Computed values

At the HSE06 hybrid DFT level, Li4Zn2InSbS8 (P2, #3) shows a calculated E_g of 2.15 eV.
According to r2SCAN meta-GGA, Zr7N9 (P-31m, #162) has an atomic volume of 13.5 Å3/atom.
At the r2SCAN meta-GGA level, the (311) facet of W3Ni3C (Fd-3m, #227) (spin-unpolarized) shows a γ_surf of 3.04 J m-2.
At the DFT (PBEsol) level, pyrochlore Y2Ge2O7 (Fd-3m) shows an atomic volume of 11.1 Å3/atom. In the lab, Y2Ge2O7 (P41212) shows a volume of 13.02 Å³/atom (diffraction).
At the r²SCAN+rVV10 level, the (010) facet of PbS (Cmcm, #63) shows a VBM depth below vacuum of 4.57 eV. Experiment gives PbS (Fm-3m) an ionisation energy of 5 eV (photoemission threshold).
According to the study of doping limits (r²SCAN, against HSE06's band edges), Na3CaMg5Al3P8 (P1, #1) has an E_pin(p-type) − E_VBM of 0.88 eV, an n-type doping limit below the CBM of 0.60 eV and a lesser of the p-type doping limit above E_V and the n-type doping limit below E_C of 0.60 eV.
According to r2SCAN meta-GGA, TaMnCo2 (Fm-3m, #225) has a compression modulus of 203 GPa.
At the HSE06 hybrid DFT level, Sc7VO12 (C2/c, #15) shows an atomic volume of 11.7 Å3/atom.